Simulation summary

CuFeS2 (space group Pmc21); r²SCAN; computed direct gap Eg^dir 0.68 eV [lab value: CuFeS2 (I-42d): smallest direct gap = 0.76 eV (film, spectroscopic ellipsometry)]
Ba2GaAl3Si4 (space group P-4m2, No. 115); r²SCAN; modulus of rigidity 20 GPa; modulus of elasticity in tension 53 GPa